trigonal B₅AlP₄As₂ (#156) by GFN1-xTB (tight binding) => VRH shear modulus G 85.61 GPa, Hill-averaged Young's modulus 210.1 GPa, elastic stiffness constant C11 248.5 GPa, elastic stiffness constant C12 59.43 GPa, elastic stiffness constant C13 56.83 GPa, elastic stiffness constant C33 316.9 GPa
monoclinic Cu₂AgZn (#6) by r2SCAN (remark: doubtful) => average electron speed at the Fermi level 10.54 10⁵ m/s
trigonal SrGaPO (#156) by HSE06 => calculated band gap E_g 2.61 eV
orthorhombic ScAu₄In (#65) by WC => N(E) within ~0.2 eV of E_F 0.350 states/eV per atom
lithium niobate-type MgTiO₃, uniaxial [0001] strain of -0.5% by SCAN => calculated band gap E_g 3.86 eV [experiment: unstrained MgTiO3 (R-3): band gap = 3.7 eV (298 K)]
tetragonal ZrAl (#123) by HSE06 => N(E) within ~0.2 eV of E_F 0.561 states/eV per atom, average electron speed at the Fermi level 6.165 10⁵ m/s
B19 WIr (Pmma), +0.75% biaxial strain in the (100) plane by HSE06 => N(E) within ~0.2 eV of E_F 0.493 states/eV per atom, average electron speed at the Fermi level 6.372 10⁵ m/s, strain energy 3.685 meV per atom, direction-averaged in-plane stress σ_ip (positive for tension) 5.129 GPa
rhombohedral Al₄BAs₃Bi₂ (#160) by HSE06 => N(E) within ~0.2 eV of E_F 0.053 states/eV per atom
tetragonal Pd₂AuIn (#123) by PBEsol => ρλ perpendicular to the c-axis 28.68 10⁻¹⁶ Ω m², c-axis resistivity–mean free path product 19.74 10⁻¹⁶ Ω m², Voigt-Reuss-Hill Poisson ratio ν_VRH 0.337, longitudinal sound velocity v_l (polycrystalline) 4.307 km s⁻¹, transverse acoustic velocity v_T in polycrystalline form 2.138 km s⁻¹, θ_D^el 282.1 K
monoclinic Zn₃SiGe₂P₆ (#5) by PBEsol => heat of formation -0.22 eV atom⁻¹
orthorhombic ordered In₀.₈Ga₀.₂As₀.₂Sb₀.₈ (#44), at 4.5 GPa by r2SCAN => longest In–neighbour distance in the first coordination sphere 2.749 Å, relative volume change -7.595 %
orthorhombic ordered Hg₀.₂₅Mg₀.₇₅Te₀.₅Se₀.₅ (#35) by MS0 => mixing enthalpy with respect to P-43m HgMg₃Se₄ and P-43m HgMg₃Te₄ 15.19 meV per atom
TiSiO4 (P63mc) by GAM => calculated band gap E_g 3.92 eV
r-BN (#160), uniaxial [11-20] strain of +1% by HSE06 => calculated band gap E_g 5.32 eV [experiment: unstrained BN (3-layer polytype, R3m): optical gap = 5.95 eV (8 K, micro-photoluminescence)]
BaAgSi2P3 (P21/m) by r2SCAN => frequency of the lowest Γ-point optical mode (negative values denote imaginary frequencies) 43.04 cm⁻¹, average high-frequency dielectric constant 9.087, zero-frequency electronic refractive index (directional average) 3.014
rhombohedral B₇P₂N₃Sb₂ (#160) by r2SCAN => crystal density 4.587 g/cm³, average nearest-neighbor distance 1.771 Å, a-axis lattice constant 3.129 Å, lattice constant c 54.21 Å, ⟨d⟩ from the N site to its 4 NNs 1.790 Å